DFT results

| compound | symmetry | system | method | result | experiment |
|---|---|---|---|---|---|
| La₂OSeF₂ | P6₃/m, no. 176 | - | HSE06 hybrid DFT | calculated minimum direct band gap 3.59 eV | - |
| LiAlO2 | I-42d | - | r²SCAN+U | net magnetization 0.0 Bohr magnetons per atom | - |
| CsNb₁₆Si₄Te₁₆ | P4/m, no. 83 | - | r²SCAN+rVV10 | net magnetization 0.0 Bohr magnetons per atom | - |
| Li3TlCd6In2Te4Se8 | P-4 | - | r²SCAN+rVV10 | crystallographic density D_x 5.36 g cm⁻³; energy relative to competing phases 36 meV/atom; cohesive energy E_c 2.90 eV atom⁻¹ | - |
| Be2GeSiAs4 | C2 | - | r²SCAN+rVV10 | volume 19 Å³ per atom | - |
| La5W2O12 | C2/m | (11-2) surface | r²SCAN+U+rVV10 | γ_surf 0.9 J/m2 | - |
| La₂CuGa₃ | P6/mmm, no. 191 | - | r2SCAN meta-GGA | volume 23 Å³ per atom | - |
| C49 TiSi2 | Cmcm | (131) surface | r2SCAN meta-GGA | work function Φ 4.5 eV | TiSi2 (Fddd): work function 4.53 eV (photoemission in ultrahigh vacuum) |
| Ba₂AcAlO₅ | I4/mcm, no. 140 | - | HSE06 hybrid DFT | calculated minimum direct band gap 5.06 eV; crystallographic density D_x 7.05 g cm⁻³; energy relative to competing phases 74 meV/atom | - |
| low-temperature 4H-SrMnO₃ | - | - | HSE06 hybrid DFT | volume 12 Å³ per atom | SrMnO3 (P63/mmc): volume 11.64 Å³/atom (diffraction) |
| Ca₂ZnSn | Fm-3m, no. 225 | - | r2SCAN meta-GGA | crystallographic density D_x 4.13 g cm⁻³; energy relative to competing phases 65 meV/atom; cohesive energy E_c 2.78 eV atom⁻¹; total density of states (TDOS) at E_F 0.18 per eV per atom | - |
| Sn(SO₄)₂ | P2₁/c, no. 14 | face: (0 1 1) | a search for surface states (r²SCAN) | calculated E_g(surface) 1.17 eV | - |
| RbY₂AsTe₂ | P-3m1, no. 164 | - | the study of doping limits (r²SCAN+rVV10, against HSE06's band edges) | n-type doping limit (E_CBM − E_F) -1.17 eV; p-type Fermi-level pinning energy above the valence-band maximum -0.14 eV | - |
| Ba₄HfTiSe₄S₄ | Cmmm, no. 65 | - | r2SCAN meta-GGA | crystallographic density D_x 5.19 g cm⁻³; energy relative to competing phases 0 meV/atom; cohesive energy E_c 5.07 eV atom⁻¹ | - |
| Ti₂V₂Mo₆ZnGe₃C₈ | Cm, no. 8 | - | r2SCAN meta-GGA | formation energy per atom -0.3 eV atom⁻¹ | - |
| ordered SnTe₀.₅Se₀.₅ | Pmc2₁, no. 26 | scheme: MBD-FI, parts: layers | HSE06+TS (on r²SCAN+rVV10's structures) | exfoliation energy from HSE06 with the Tkatchenko–Scheffler correction 30.2 meV Å⁻² | - |
| NbV₄O₄ | C2/m, no. 12 | - | r2SCAN meta-GGA | crystallographic density D_x 6.44 g cm⁻³; cohesive energy E_c 5.92 eV atom⁻¹; total density of states (TDOS) at E_F 0.285 per eV per atom | - |
| BaSi | Cmcm, no. 63 | - | r2SCAN meta-GGA | volume 32 Å³ per atom | volume 30.97 Å³/atom (diffraction) |
| NbNi₂Cu(1 1 2) slab | I4/mmm, no. 139 | spin-paired calculation | r2SCAN meta-GGA | γ_surf 2.2 J/m2 | - |
| In₂IrO₆ | P4₂/mnm, no. 136 | - | r2SCAN meta-GGA | volume 12 Å³ per atom | - |
| EuZr₆WO₁₆ | P1, no. 1 | - | PBE0 | volume 12 Å³ per atom | - |
| RuIr₄Pd₂Hg₂CdGa₆ | Pmm2, no. 25 | - | r2SCAN meta-GGA | crystallographic density D_x 13.44 g cm⁻³; cohesive energy E_c 4.27 eV atom⁻¹; total density of states (TDOS) at E_F 0.26 per eV per atom | - |
| Ta6AlBi | I4/mmm | - | r2SCAN meta-GGA | net magnetization 0.0 Bohr magnetons per atom | - |
| CaYAlTiO₆ | Pc, no. 7 | - | r²SCAN, of the electrons alone, at long wavelengths | n 2.122; linear birefringence 0.026 | - |